First-principles data

| Crystal | Space group | Method | V/N [Å³/atom] | measured |
|---|---|---|---|---|
| distorted-rutile NbO<sub>2</sub> | I4<sub>1</sub>/a, tetragonal | RPBE | 12.2 | volume = 11.68 Å³/atom (diffraction) |
| B2 TiFe | - | r2SCAN-L | 12.8 | volume = 13.18 Å³/atom (diffraction) |
| K<sub>2</sub>Zn(CN)<sub>4</sub> | Fd-3m, cubic | LAK | 21.8 | volume = 22.41 Å³/atom (diffraction) |
| NaCl-type NaH | - | r²SCAN | 13.8 | volume = 14.53 Å³/atom (diffraction) |
| half-Heusler MnPtSn | - | rVV10 | 20.5 | volume = 20.47 Å³/atom (diffraction) |
| α-NaVO<sub>3</sub> | - | LAK | 13.7 | NaVO3 (Cc): volume = 13.74 Å³/atom (diffraction) |
| RbBiGeS4 | P21/c | PBE0 | 29.1 | volume = 27.41 Å³/atom (153 K, diffraction) |
| Au | - | B3LYP | 18.9 | volume = 16.88 Å³/atom (293 K, diffraction) |
| CeSn3 | Pm-3m | PBEsol, at 300 K with vibrations, on the crystal relaxed again in that | 25.4 | volume = 26.14 Å³/atom (diffraction) |
| filled skutterudite CeRu4Sb12 | - | B3LYP | 24.8 | - |
| BaAl<sub>4</sub>Se<sub>7</sub> | Pc, monoclinic | r2SCAN+D4 | 26.3 | volume = 25.32 Å³/atom (93 K, diffraction) |
| X2-Y<sub>2</sub>SiO<sub>5</sub> | - | LDA | 12.8 | volume = 13.83 Å³/atom (diffraction) |
| B1 DyAs | - | LAK | 25.3 | volume = 24.14 Å³/atom (diffraction) |
| post-perovskite CaIrO<sub>3</sub> | - | revPBE+D3 | 11.3 | volume = 11.34 Å³/atom (diffraction) |
| Fe2MnSi | Fm-3m | HSE06+D3 | 12.2 | volume = 10.92 Å³/atom (diffraction) |
| antifluorite Mg<sub>2</sub>Pb | - | MS2 | 26.6 | volume = 26.62 Å³/atom (diffraction) |